DFT results

GFN1-xTB (tight binding) run on CuPt-ordered Ga₂PAs finished: energy relative to the P3m1 ordering with 33% unlike pairs = -3.746 meV per atom
LAK run on Al₆N₅P (space group P3m1, trigonal) finished: theoretical energy band gap = 0.00 eV
SevenNet-l3i5 (machine-learned potential) run on Sn₄Ge₃Si₅ (space group Cm, monoclinic), +3% biaxial strain in the (100) plane, other dimensions held finished: E(ε) − E(0) = 18.08 meV per atom, average in-plane normal stress (+ tensile, − compressive) = 3.323 GPa
PBEsol run on MoGeSi (space group Cmcm, orthorhombic), +3.38% shear strain between [100] and [010] finished: DOS near EF (about ±0.2 eV) = 0.130 states/eV per atom, E(ε) − E(0) = 8.849 meV per atom, shear stress = 5.931 GPa
HSE06 run on hexagonal lanthanum tribromide finished: theoretical smallest valence-to-conduction band gap at the same k-point = 4.562 eV [measured: band gap 5.9 eV]
PBEsol run on yttrium iron sulfide (YFeS₃) (space group Pm3̄m, cubic), on the lattice of LaFeS3 finished: DOS near EF (about ±0.2 eV) = 0.864 states/eV per atom, spin polarisation near the Fermi level = -69.77 %, maximum local spin moment = 2.243 μB
r2SCAN run on Ag-Cu-Al compound AgCuAl (space group Imm2, orthorhombic), +3% uniaxial strain along [001], other dimensions held finished: DOS near EF (about ±0.2 eV) = 0.230 states/eV per atom, average electron speed at the Fermi level = 11.47 10⁵ m/s
PBE+D3(BJ) run on cadmium difluoride (space group P3̄m1, trigonal) finished: ΔEf = -2.14 eV atom⁻¹ [measured: CdF2 (Fm-3m): formation enthalpy -700.4 kJ/mol (298 K, fluorine bomb calorimetry)]
LDA run on Ni-Ti-Al compound Ni₄Ti₃Al (space group Im3̄m, cubic) finished: DOS near EF (about ±0.2 eV) = 1.185 states/eV per atom
optB88-vdW+U run on MnNiC2O6 (space group R-3) finished: magnetization M = 0.30 μ_B/atom
PBEsol run on rock-salt ZrN (space group Fm-3m), +3% biaxial strain in the (001) plane finished: lowest optical phonon frequency at Γ (imaginary shown as negative) = 419.9 1/cm
r2SCAN run on titanium platinum palladium silicide (Ti₂PtPdSi₄) (space group Pm, monoclinic), -1% uniaxial strain along [010] finished: cell length a = 4.733 Å, b-axis length = 3.730 Å, c-axis lattice parameter = 6.673 Å, mass density = 7.184 g/cm3, average nearest-neighbor distance = 2.438 Å, minimum distance from Ti to its nearest neighbors = 2.437 Å